| crystal | symmetry | observed | method | remark | result |
|---|---|---|---|---|---|
| lithium tantalum oxide (LiTaO2) | R3m, no. 160 | - | r2SCAN meta-GGA | - | ρ 9.53 g/cc; cohesive energy per atom 6.36 eV/atom |
| calcium chromium nitride (Ca3CrN3) | P63/m, no. 176 | - | r2SCAN+rVV10 | - | net spin moment 0.00 μ_B/atom |
| Li3(N3)Br2 | C2/m, no. 12 | - | r2SCAN, of the electrons alone | - | refractive index 1.740; refractive index anisotropy (Δn) 0.225 |
| KNa2B3O6 | P21/c | - | HSE06 hybrid DFT | - | theoretical band-gap energy 6.12 eV |
| rubidium cadmium germanide (Rb2CdGe4) | Imm2, no. 44 | - | r2SCAN+rVV10 | without LO-TO splitting | maximum zone-center phonon frequency (no LO-TO splitting) 270 1/cm |
| lithium dysprosium titanium oxide (LiDyTi2O6) | Pmc21, no. 26 | - | r2SCAN, of the electrons alone, at long wavelengths | - | refractive index 2.248; refractive index anisotropy (Δn) 0.079 |
| LiCrTeSe | R3m, no. 160 | - | r2SCAN+rVV10 | - | net spin moment 0.00 μ_B/atom |
| RbI3 | Fmmm | RbI3 (Pnma): formation enthalpy = -346.4 kJ/mol (298.15 K, National Bureau of Standards evaluation of solid-state cell and decomposition-pressure data) | rev-vdW-DF2 | - | formation enthalpy -0.72 eV/atom |
| Ba2Tl3Al intermetallic | P3m1, no. 156 | - | r2SCAN meta-GGA | - | volume 33.1 Å^3/atom |
| technetium germanide (Tc7Ge) | P-6m2, no. 187 | - | r2SCAN meta-GGA | - | volume 14.2 Å^3/atom |
| strontium calcium indium nitride (Sr2Ca3In2N3) | Cmmm, no. 65 | - | r2SCAN+rVV10 | - | volume 22.3 Å^3/atom |
| XeCl2 | I4/mmm | - | HSE06 hybrid DFT | - | theoretical minimum vertical gap between the valence and conduction bands 4.35 eV |
| sodium bismuth fluoride (NaBiF4) | P3, no. 143 | - | at 0 K, r2SCAN | - | maximum rij^S 2.80 pm/V; n³r^S in the optimum orientation 14.2 pm/V; maximum ratio of clamped n³r to the dielectric constant in the field direction 0.54 pm/V |
| WSeBr4 | I4, no. 79 | - | r2SCAN+D4 with independent particles and r2SCAN+D4's gap | - | ε∞ (IPA) 6.38; variation of the optical absorption onset with polarisation 0.03 eV |
| cesium silver mercury bromide (Cs2AgHgBr6) | I4/mmm, no. 139 | - | linear response in r2SCAN | - | electron-phonon interaction constant λ 0.54 |
| Hf2CS MAX phase | - | - | r2SCAN meta-GGA | - | formation enthalpy -1.49 eV/atom |
| orthorhombic PdGe | - | - | DFT (PBEsol) | - | net spin moment 0.00 μ_B/atom |
| sodium tantalum oxide (NaTa2O5) | Cmmm, no. 65 | - | r2SCAN+rVV10 | - | width of the transparency window above the lowest plasmon 2.09 eV; energy width of the hyperbolic regime 0.96 eV; metric chroma (C*) 43; lightness index L* 59; redness (a*) 10; b* 42 |
| lithium copper chloride (Li3Cu6Cl5) | P4/mmm, no. 123 | - | optB86b-vdW | - | volume 16.1 Å^3/atom |
| Cs3SbTe3 | R3m, no. 160 | - | r2SCAN meta-GGA | - | ε_elec from r2SCAN 4.81 |
| Ni6HgIn5 | Pmmm | - | r2SCAN+rVV10 | - | max. eigenvalue of the ωp tensor 7.33 eV; range of the plasma energy ħω_p over all directions (highest minus lowest) 4.26 eV |
| Cs2PdAu intermetallic | P-3m1, no. 164 | - | r2SCAN+rVV10 | - | minimum principal-axis plasma energy ħω_p,min 0.58 eV; total solar absorptance of a smooth, flat surface 65 %; −ε1/ε2 at 1064 nm 0.00; R(1064 nm) 38 %; luminous transmittance in daylight (10 nm film) 69 %; reflectance contrast between polarisations at 1064 nm 45 points |
| H8Si7O3F6 | P1 | - | the Bethe-Salpeter equation (on r2SCAN's bands) | - | Bethe-Salpeter binding energy Eb of the first singlet exciton 1.306 eV; splitting between the lowest singlet and the lowest bright exciton 0.000 meV; energy of the first non-dark singlet exciton relative to the lowest singlet 0.000 meV; total oscillator strength f_tot of the first bright exciton 4.70 per nm³; oscillator strength of the first bright exciton along its strongest polarization direction 14.1 per nm³; exciton singlet–triplet splitting 288.9 meV |
| cesium barium iodide (Cs4BaI6) | I4/mmm, no. 139 | - | r2SCAN meta-GGA | - | ρ 4.45 g/cc; E_hull (compound itself excluded from the hull) 58 meV atom⁻¹; cohesive energy per atom 2.93 eV/atom |